Computed values

DFT-PBEsol predicts that CsMoO3 in Pm-3m (remark: doubtful) has a near-Fermi-level density of states (DOS, window half-width ≈ 0.2 eV) of 0.231 states/eV per atom. rev-vdW-DF2 predicts that monoclinic SSeSn₄Te₂ in P2/m (+3% (001) biaxial strain) has an energy difference ΔE with respect to the unstrained lattice of 9.918 meV per atom and a mean biaxial stress (tension positive) of 1.769 GPa. DFT-PBEsol gives rhombohedral GeMg₂O₆Si in R3 (remark: doubtful: it includes the strain energy of another functional's geometry) a formation energy from the elements of -2.46 eV/atom. DFT-r2SCAN gives stishovite (SiO2) in P42/mnm a lowest zone-centre optic mode frequency (negative when imaginary) of 232.4 cm-1, a mean clamped-ion dielectric constant of 3.258, a static refractive index n(0) averaged over directions of 1.805 and a birefringence (ne − no) of 0.047. Measurements on it find a refractive index of 1.81 (stishovite, at 589 nm, mean over directions) and a size of the birefringence of 0.027 (stishovite, at 589 nm). Measurements on SiO2 (phase not stated) find an electronic permittivity of 2.3 (square of refractive index). DFT-PBE predicts that monoclinic Ti₂PtPdSi₄ (titanium platinum palladium silicide) in Pm (uniaxial strain ε = -2% along [010]) has a volume per atom of 14.9 Å3/atom. DFT (LDA) gives trigonal ZrTe₂ (zirconium telluride) in P-3m1 a near-Fermi-level density of states (DOS, window half-width ≈ 0.2 eV) of 0.344 states/eV per atom, an average electron speed at the Fermi level of 5.318 10⁵ m/s, a polycrystalline shear modulus in the Voigt-Reuss-Hill approximation of 26.56 GPa, a Young's modulus (Voigt–Reuss–Hill average) of 64.63 GPa, an elastic constant C11 of 83.09 GPa and an elastic constant C12 of 18.36 GPa. Tersoff (force field) gives orthorhombic ordered Si₀.₅Ge₀.₅ in Pmna (-2% (001) biaxial strain) (remark: without LO-TO splitting) a highest optical phonon frequency at Γ of 533 cm-1. When Si0.5Ge0.5 (diamond-type random alloy, Fd-3m) is measured, the highest zone-centre phonon is 490 cm⁻¹ (film, 300 K, Raman scattering). MACE-MPA-0 (machine-learned potential) predicts that orthorhombic NbOS in Pmn2₁ has a lowest zone-centre optic mode frequency (negative when imaginary) of -90.16 cm-1.